Simulation summary

[r2SCAN] CoRh2Pb3 in Pmma: formation energy = 0.03 eV per atom
[r2SCAN] Ta4N5 in I4/m: formation energy = -1.27 eV per atom
[r2SCAN] Ce4Ni3Ga16 in P4/mmm: formation energy = -0.54 eV per atom
[r2SCAN] MoB in Pmma: formation energy = -0.05 eV per atom; vs lab value: MoB (I41/amd): formation enthalpy -103.9 kJ/mol, or -0.5384 eV/atom (powder, 298 K)
[HSE06] Ba24HfSn7O40 in I-4m2: formation energy = -2.41 eV per atom
[r2SCAN] kesterite Cu2BeSnSe4: formation energy = -0.48 eV per atom
[r2SCAN+rVV10] rutile SnO2: formation energy = -1.95 eV per atom; vs lab value: formation enthalpy -580.7 kJ/mol (tetragonal, 298 K)
[r2SCAN] TiV3 in Cmmm: formation energy = 0.06 eV per atom
[r2SCAN+rVV10] La2Cu2Al in Immm: formation energy = -0.28 eV per atom
[r2SCAN] ZnPt(CN)4 in P42/mcm: formation energy = 0.09 eV per atom
[r2SCAN] Ti3WC4 in R-3m: formation energy = -0.75 eV per atom
[r2SCAN] Sc3BO6 in Cmc2_1: formation energy = -3.51 eV per atom
[HSEsol] LaIn15Te8Se16 in Cm: formation energy = -0.62 eV per atom
[r2SCAN+rVV10] Fe6ZnInN2 in C2/m: formation energy = -0.05 eV per atom
[r2SCAN] Li9CaMg3 in C2/m: formation energy = 0.00 eV per atom
[r2SCAN] Cu2O in P42/mnm: formation energy = -0.25 eV per atom; vs lab value: Cu2O (cubic, Pn-3m): formation enthalpy -168.6 kJ/mol